Calculated properties

When neutral zirconium on the hafnium site (site 1 of 2) in ordered Hf0.75Zr0.25O2 [No. 121] (24-atom supercell) is calculated with HSE06@PBE, the calculated largest gap near E_F is 6.319 eV and the calculated highest occupied to lowest unoccupied eigenvalue gap is 6.319 eV. We ran LDA on the CoNi(11-20) surface [No. 166] (3.7 Å thick film) (remark: doubtful: it includes the strain energy of another functional's geometry) and found that its E_surf is 3.3 J m⁻². When ordered AlP0.25Sb0.75 [No. 25] is calculated with LDA, the calculated E_gap is 0.6 eV. When NiAuSn8 [C222] is calculated with GGA-PBE, the ΔE_f is -0.1 eV per atom. When V3Bi2 [No. 166] is calculated with LDA, the ΔE_f is 0.2 eV per atom. When Ti2RuOs [No. 225] is calculated with MACE-MPA-0 (machine-learned potential), the ΔE_f is -0.7 eV per atom. When the Fe3Ni2(100) surface [No. 12] (11.3 Å thick film) is calculated with GGA-PBEsol (remark: doubtful: the cells may differ in a second way, such as a distortion that only some of them made, so their differences needn't come from the stated change), the work function is 4.8 eV. We ran GGA-PBEsol on ordered Sn0.4Ge0.6Se0.4Te0.6 [No. 8] and found that its mean separation ⟨d⟩ between tellurium and its 6 closest neighbors is 3.033 Å. We ran GGA-PBEsol on the ordered AlP0.75Sb0.25(11-20) surface [No. 160] (4.0 Å thick film) and found that its average nearest-neighbour interatomic distance is 2.338 Å, its film thickness (nucleus to nucleus) is 3.111 Å and its minimum distance between any two atoms is 2.291 Å. When a neutral fluorine vacancy in RbBe2BO3F2 [No. 155] (36-atom supercell) is calculated with GGA-PBE, the net μ_spin per cell is 1 Bohr magnetons and the highest spin magnetic moment among all atomic sites is 0.048 Bohr magnetons. When tungsten monophosphide (WP) [No. 186] is calculated with GGA-PBEsol, the lattice parameter along the a axis is 3.000 Å, the cell length c is 8.144 Å, the calculated density is 11.24 g/cm³, the average nearest-neighbour interatomic distance is 2.389 Å and the minimum distance between any two atoms is 2.389 Å. In experiments on WP (MnP-type, Pnma), the density is 12.3 g/cm³. When vacancy-ordered double perovskite Cs2SnCl6 [Fm-3m] is calculated with GGA-PBEsol, the ΔE_f is -1.6 eV per atom. When the ordered Sn0.5Ge0.5O2(010) surface [No. 65] (13.3 Å thick film) is calculated with LDA, the calculated min. direct gap is 0.758 eV. When the (10-10) surface of NiAs-type MgTe [P63/mmc] (11.0 Å film) is calculated with HSEsol, the ionization potential (IP) is 6.2 eV. When the (10-10) surface of wurtzite AlAs [P63mc] (10.4 Å film) is calculated with HSE03, the electron affinity (EA) is 3.7 eV. When AlAs (F-43m) is measured, the electron affinity is 3.5 eV (300 K). We ran PET-OMAD-S (machine-learned potential) on the NbMo(010) surface [No. 65] (13.6 Å thick film) and found that its E_surf is 2.6 J m⁻². When neutral interstitial oxygen in Pt3SSe5 [No. 156] (36-atom supercell) is calculated with LDA, the DOS near E_F (about ±0.4 eV) is 0.224 states/eV per atom. We ran GGA-PBEsol on a neutral Ga interstitial in Pt2Ga3 [P-3m1] (30-atom cell, Pt-rich) and found that its E_f is 2.4 eV. When titanium (Ti) [No. 63] is calculated with EAM (force field), the volume per atom is 18 Å³/atom. In the lab, Ti (P63/mmc) shows a volume of 17.66 Å³/atom (diffraction). When α-beryllium diiodide [No. 72] is calculated with PBE+D3(BJ), the static dielectric constant κ is 5. When silicon-site indium (site 1 of 7) in ordered Sn0.125Si0.875 [No. 156] (1 in every 28 substituted) is calculated with r²SCAN, the lattice parameter along the a axis is 3.936 Å, the cell length c is 13.17 Å, the mean dopant–neighbour distance over the 4 closest atoms is 2.534 Å and the per-atom volume change ΔV/V_0 is 1.670 %. We ran LDA on the ordered AlAs0.5Sb0.5(11-20) surface [No. 160] (4.2 Å thick film) and found that its calculated E_gap is 1.7 eV. We ran LAK on a neutral germanium vacancy in ordered Mg2Si0.5Ge0.5 [No. 123] (24-atom simulation cell, with respect to the elemental phases) (remark: doubtful: it includes the strain energy of another functional's geometry) and found that its E_f is 2.7 eV. We ran optB88-vdW on an atomically thin sheet of romarchite (tin(II) oxide) (2L) and found that its electron affinity (EA) is 3.5 eV. In experiments on SnO (P4/nmm), the electron affinity is 3.8 eV (printed film about 4 nm thick, UPS).